First-principles data

Calculations on Ir4Sb4ScTa2Y (P21) (2 + 2 superlattice) with r²SCAN (remark: doubtful: the result may have an error that comes from the set-up or the analysis) yield a hole mass (harmonic mean over directions) of 0.673 m_e. Calculations on LaO8Ta2Y (P2) (1 + 1 superlattice) with r2SCAN-L yield a hole mass (harmonic mean over directions) of 2.301 m_e. With BEEF-vdW, we obtain for GeLa2SiTiZr (P2221) (1 + 1 superlattice) (remark: doubtful: it includes the strain energy of another functional's geometry) an energy of formation of -0.59 eV per atom. With PET-MAD-S 1.6 (machine-learned potential), we obtain for BaIrS2 (Cmcm) an energy of formation of -1.30 eV per atom. Calculations on ω-titanium with PBEsol yield a volume of 16.5 Å³ per atom. Experiment gives Ti (P63/mmc) a volume of 17.66 Å³/atom (diffraction). With r²SCAN, we obtain for AlGaNiPt2Ti (Pmm2) (1 + 1 superlattice) a density of states within about 0.4 eV of the Fermi level of 0.632 states/eV per atom. With PET-OMat-S (machine-learned potential), we obtain for Mn4TiZr (F-43m) an energy of formation of -0.26 eV per atom. Calculations on Ti4NiPt (P4/nmm) (2 + 2 superlattice) with PBEsol yield a density of states within about 0.4 eV of the Fermi level of 0.815 states/eV per atom, a shear modulus (Hill average) of 68.88 GPa, a Young's modulus (Hill average) of 181.2 GPa, a Poisson's ratio (Hill average) of 0.316, a longitudinal speed of sound in a polycrystal of 5.554 km/s and a transverse speed of sound in a polycrystal of 2.882 km/s. With HSE06, we obtain for Mg2SSe3Zn2 (P-421m) (2 + 2 superlattice) a volume of 23.7 Å³ per atom. Calculations on Rh6IrPt (P4/nmm) (2 + 2 superlattice) with LDA (remark: doubtful: it includes the strain energy of another functional's geometry) yield an energy of formation of 0.00 eV per atom. Calculations on CoNiW8 (P4/m) (1 + 1 superlattice) with PBEsol yield a density of 17.78 g/cm³, a mean distance to the nearest neighbour of 2.661 Å, a lattice constant a of 6.845 Å, a lattice constant c of 3.166 Å, a mean distance from Ni to its 8 nearest neighbours of 2.670 Å and a mean distance from Co to its 8 nearest neighbours of 2.671 Å. With PBEsol+DMFT, we obtain for Ir3La2NiP4 (P-4m2) a largest lasting moment of a d shell in the paramagnet of 0.115 μB, a largest instantaneous moment of a d shell of 0.996 μB and a mass enhancement of the quasiparticles of 1.096. Calculations on rocksalt cadmium sulfide with PBEsol (remark: doubtful: the gap is so narrow that the bands may be crossed or inverted) yield a calculated band gap of 0.12 eV. In the lab, CdS (hexagonal, P63mc) shows a band gap of 2.42 eV. With r2SCAN+D3(BJ), we obtain for a nanosheet of SeTe2 (two layers, parallel, Te over Se) (remark: doubtful) an ionization potential of 5.78 eV. Calculations on V2Ru3Ir3 (R-3m) (1 + 1 superlattice) with HSE06 yield an energy of formation of -0.37 eV per atom. With HSE06, we obtain for Ag4BaCa (Pmmm) (1 + 1 superlattice) (remark: doubtful: it includes the strain energy of another functional's geometry) an energy of formation of -0.22 eV per atom. With r2SCAN+D3(BJ), we obtain for Mo2Nb3TaTi (R-3m) (2 + 2 superlattice) a volume of 16.8 Å³ per atom. Calculations on CHf2Zr2 (P4/mmm) (1 + 1 superlattice) with SCAN yield a density of states within about 0.4 eV of the Fermi level of 1.031 states/eV per atom. With PET-MAD-S 1.6 (machine-learned potential), we obtain for Pd2S (P63/mmc) a volume of 15.9 Å³ per atom. With LDA, we obtain for C6Si3VW2 (P3m1) (remark: doubtful: it includes the strain energy of another functional's geometry) an energy of formation of 0.21 eV per atom. Calculations on fergusonite lutetium tantalate (C2/c) with HSE06 yield a hole mass (harmonic mean over directions) of 1.733 m_e. With HSE12, we obtain for a sheet of LaFI2 (two layers, turned 180°, I over La) a calculated smallest direct gap of 4.129 eV. With SCAN, we obtain for AsCu3PY (P-3m1) (2 + 2 superlattice) a density of states within about 0.4 eV of the Fermi level of 0.098 states/eV per atom. Calculations on aluminum (Cmcm) with SOGGA yield a density of states within about 0.4 eV of the Fermi level of 0.412 states/eV per atom.